PtCuBe2 (space group No. 225) was studied in DFT-r2SCAN, where its net moment equals 0.00 μB per atom. Ge3MoTe3O2F16 (space group No. 5) was studied in r2SCAN+D4, where its bulk modulus equals 23 GPa. Within DFT-r2SCAN, K3Bi3Se4S2 (space group P-3m1) is found to have an energy of formation of -0.92 eV per atom. MnSi2 (space group No. 70) was studied in DFT-r2SCAN, where its energy of formation equals -0.10 eV per atom. Li3Sc2Sn3 (space group P63/mcm) was studied in DFT-r2SCAN, where its volume equals 23.3 Å³ per atom. Experiment gives Ca3SiO (Pnma) a band gap of 0.87 eV (powder, diffuse reflectance). Within DFT-HSE06, Ca3SiO (space group P63/mmc) is found to have a calculated least direct gap of 1.30 eV, a density of 2.57 g/cm³ and an energy above competing phases of 57 meV/atom. Within DFT-r2SCAN, a neutral nitrogen vacancy in Li17Zn15N16 (space group No. 35) is found to have a change of the net moment by a vacancy of 0.00 μB. RbGa3O5 (space group No. 19) was studied in DFT-r2SCAN, where its hole self-trapping energy equals 0.83 eV and its depth of the self-trapped hole's level equals 2.02 eV. Within DFT-r2SCAN, Ni2GeSi (space group No. 11) is found to have a bulk modulus of 163 GPa. The (11-23) surface of Ga2Al4O9 (space group P-3c1) was studied in DFT-r2SCAN, where its surface energy equals 1.93 J/m². Within r2SCAN+rVV10, the (101) facet of Zr2N (space group No. 141) is found to have a work function of 3.01 eV. Within DFT-r2SCAN, PrSi2 (space group I41/amd) is found to have a volume of 21.2 Å³ per atom. Within DFT-HSE06, BaSn3O4 (space group P-62c) is found to have a calculated least direct gap of 2.56 eV and a calculated band gap with spin-orbit coupling of 2.56 eV. Within DFT-r2SCAN, Ca2BiTaO6 (space group R3) is found to have a density of 6.72 g/cm³, an energy above competing phases of 42 meV/atom and a cohesive energy of 5.93 eV/atom. Within r2SCAN+rVV10, NiAlF7 (space group P21) is found to have a density of 3.64 g/cm³, an energy above competing phases of 35 meV/atom and a cohesive energy of 4.25 eV/atom. Within RPBE, the (100) facet of Ga9Ge2SiBiAs5 (space group No. 8) is found to have an adsorption energy of H by RPBE of -0.07 eV, an adsorption energy of OH by RPBE of 0.05 eV and an adsorption energy of H less that of OH by RPBE of -0.13 eV.